DFT results

compound  symmetry  case  functional  atomic volume [Å^3/atom]  measured
O$_{10}$Rb$_2$V$_5$  P1, No. 1  -  r2SCAN+U  14.8  -
CoEuGa$_2$  Cmcm, No. 63  -  r2SCAN  18.6  -
H$_6$NPSi  P-1, No. 2  -  r2SCAN+D4  11.8  -
Sn$_4$V$_6$Y  R-3m, No. 166  spin polarization neglected  r2SCAN  17.7  -
sulfur trioxide (SO$_3$)  Cc, No. 9  -  r2SCAN  13.9  SO3 (Pna21): volume = 14.34 Å³/atom (diffraction)
OSeSrZn  R3m, No. 160  -  r2SCAN+rVV10  20.6  -
Al$_6$Fe$_4$GdZn$_2$  Immm, No. 71  -  r2SCAN  14.7  -
Ge$_2$Mn$_5$Na$_2$O$_{10}$  C2, No. 5  -  r2SCAN+U  13.8  -
TlAuSe3  C2/c  -  vdW-DF3-opt2  26.8  -
TlScS2  P63/mmc  -  r2SCAN  23.2  -
Cs$_2$F$_4$MoO$_2$  Imm2, No. 44  -  r2SCAN+rVV10  20.2  -
Ni$_2$SnZr$_2$  P4/mbm, No. 127  -  r2SCAN  17.1  volume = 17.05 Å³/atom (diffraction)
Fe2CuBe3  C2/m  -  r2SCAN  9.6  -
Al$_2$Ge$_2$K  Pnma, No. 62  -  r2SCAN  23.6  -
BMnW  Pnma, No. 62  -  PBE  10.7  -
indium monosulfide (InS)  Pnnm, No. 58  -  PBE  26.1  volume = 23.29 Å³/atom (diffraction)
BC$_3$Y$_3$  Cmcm, No. 63  -  r2SCAN  15.2  -
BiI$_2$NaPo  R3m, No. 160  -  optB86b-vdW  36.2  -
EuOPbSr$_2$  P4/mmm, No. 123  -  r2SCAN+rVV10  26.6  -
MoRhTa$_2$  Fm-3m, No. 225  -  PBE  16.5  -
Pb8BeMn8O11(BO3)7  P1  -  r2SCAN+U  12.3  -
Ba$_2$FeO$_6$W  P4mm, No. 99  -  HSE06  13.9  Ba2FeO6W (I4/mmm): volume = 13.38 Å³/atom (diffraction)
Cr3(BO3)2  P2/m  -  r2SCAN+U  12.2  -
SrZn2P2  Pnma  -  r2SCAN  20.0  -